Task: estimate the optB88-vdW result for SrCa4Ag5 (P4/mmm) (-1% biaxial strain in the (001) plane).
Answer: density of states within about 0.2 eV of the Fermi level 0.710 states/eV per atom

Q: What does HSE06@PBE give for InAl5Sb6 (Pm) (-1% biaxial strain in the (001) plane)?
A: The theoretical smallest direct gap is 1.640 eV.

Task: estimate the LDA+U result for NiOF3 (C2/m, monoclinic).
Answer: net moment 0.4 μB/atom

Q: What does r2SCAN+rVV10 give for Si2H4O2SSe (Pc, monoclinic) (at the lattice parameters of Ge2H4O2SSe)?
A: The mean distance to the nearest neighbour is 1.593 Å and the mean distance from the Si site to its 2 nearest neighbours is 1.474 Å.

Q: What does r²SCAN give for Nb4W5 (C2/m, monoclinic)?
A: The density of states within about 0.2 eV of the Fermi level is 0.527 states/eV per atom.

Q: What does r²SCAN give for Ca2HfTiO6 (P4/mcc, tetragonal)?
A: The energy relative to the I4/m order is 10.19 meV/atom.

Task: estimate the MS-PBEl result for CaCdCu4O6 (Pmm2).
Answer: density of states within about 0.4 eV of the Fermi level 0.282 states/eV per atom

Task: estimate the HSE result for Tl2RhF6 (Fm-3m) (-3% uniaxial strain along [110]).
Answer: largest spin moment on one atom 0.763 μB

Task: estimate the HSE result for Sc2Ni9Ga (P4/mmm) (+2.4% biaxial strain in the (001) plane, other dimensions held) (remark: doubtful: the cell isn't fully relaxed).
Answer: theoretical band gap 0.0 eV

Q: What does r²SCAN give for B2 ZnY (Pm-3m, cubic)?
A: The elastic constant C44 is 50.10 GPa, the Poisson's ratio (Hill average) is 0.253, the longitudinal speed of sound in a polycrystal is 4.554 km/s, the transverse speed of sound in a polycrystal is 2.619 km/s and the elastic Debye temperature is 306.1 K.
When ZnY (Pm-3m) is measured, the C44 is 47.3 GPa (single crystal, single-crystal measurement) and the Debye temperature is 307 K (from the elastic constants, on a single crystal).

Q: What does SevenNet-l3i5 (machine-learned potential) give for LuScH4F2 (I4/mmm) (remark: without LO-TO splitting)?
A: The top optical phonon is 2107 cm-1.

Task: estimate the DFT-LDA result for Ag2CoSnS4 (I-42m).
Answer: density of states within about 0.2 eV of the Fermi level 0.513 states/eV per atom, spin polarisation near the Fermi level -80.69 % and largest spin moment on one atom 2.064 μB

Q: What does HSE give for YAlO3 (R-3c, rhombohedral)?
A: The volume is 10 Å³/atom.
Measurements on YAlO3 (P63/mmc) find a volume of 12.34 Å³/atom (diffraction).

Q: What does HSE give for CuGeNS (R3m, rhombohedral)?
A: The density of states within about 0.2 eV of the Fermi level is 0.030 states/eV per atom.

Q: What does r²SCAN give for Xe (Im-3m, cubic) (sheared by +2.4% between the [001] and [110] axes)?
A: The mean electron mass is 0.46 m_e.

Q: What does GGA-PBEsol give for Ru3Mo3Ni2 (P4mm) (on the lattice of W3Mo3Ni2)?
A: The density of states within about 0.2 eV of the Fermi level is 0.794 states/eV per atom, the shear modulus (Hill average) is 107.6 GPa, the Young's modulus (Hill average) is 274.3 GPa, the elastic constant C11 is 298.3 GPa, the elastic constant C12 is 148.4 GPa and the elastic constant C13 is 153.6 GPa.

Task: estimate the GGA-PBEsol result for GdPdBi (P42/mmc, tetragonal).
Answer: density 10.17 g/cm³ and mean distance to the nearest neighbour 2.934 Å

Q: What does GGA-PBEsol give for Rb3LiAg2Bi2 (Pm)?
A: The mean distance from the Li site to its 14 nearest neighbours is 3.856 Å.

Task: estimate the AM05 result for In3Sb2As (I-4m2, tetragonal).
Answer: energy of formation -0.1 eV/atom

Task: estimate the HSE result for MgS (P3m1, trigonal).
Answer: energy of formation -1.5 eV/atom
When MgS (Fm-3m) is measured, the formation enthalpy is -346 kJ/mol (298.15 K).

Task: estimate the PBEsol+DMFT result for MoOBr2 (C2/m, monoclinic) ((100) plane strained biaxially by +1.2%).
Answer: largest lasting moment of a d shell in the paramagnet 0.270 μB, largest instantaneous moment of a d shell 1.727 μB and mass enhancement of the quasiparticles 1.298

Q: What does HSE give for Ba2FeCu3Ga10 (Cm, monoclinic)?
A: The density of states within about 0.4 eV of the Fermi level is 0.271 states/eV per atom.

Q: What does r²SCAN give for LaLuO3 (Pnma)?
A: The hole mass (harmonic mean over directions) is 1.163 m_e.

Q: What does r²SCAN give for Nb4Au (Fmmm) (-1.2% uniaxial strain along [001])?
A: The volume is 18 Å³/atom.

Task: estimate the DD-r2SCANH result for In2PbCl2Br2 (C2/m, monoclinic) ((001) plane strained biaxially by +1.2%).
Answer: theoretical smallest direct gap 2.987 eV

Q: What does BLYP give for BaAgPSe4 (I-4) (remark: doubtful)?
A: The hole mass (harmonic mean over directions) is 1.952 m_e.

Q: What does rVV10 give for UO2Cl2 (R-3m, rhombohedral)?
A: The elastic constant C13 is 2.56 GPa, the elastic constant C33 is 41.37 GPa, the elastic constant C44 is 7.67 GPa and the Poisson's ratio (Hill average) is 0.292.

Q: What does rev-vdW-DF2 give for KCuBi2O2S2 (P-4m2, tetragonal)?
A: The volume is 19 Å³/atom.

Task: estimate the AM05 result for In3Al2P4As (R3m, rhombohedral).
Answer: theoretical band gap 1.0 eV

Q: What does r²SCAN give for PtS (P42/mmc, tetragonal) ((001) plane strained biaxially by +1.5%)?
A: The energy relative to the unstrained cell is 4.380 meV/atom and the mean in-plane stress, positive in tension is 2.531 GPa.

Task: estimate the MACE-MPA-0 (machine-learned potential) result for Mo5Cr (C2/m, monoclinic) (-1% [010] uniaxial strain).
Answer: energy relative to the unstrained cell 1.829 meV/atom and uniaxial stress, positive in tension -3.872 GPa

Q: What does r2SCAN+D3(BJ) give for WMo2Se4Te2 (P-6m2, hexagonal)?
A: The lattice constant a is 3.377 Å, the lattice constant c is 20.67 Å, the density is 7.704 g/cm³ and the mean distance to the nearest neighbour is 2.595 Å.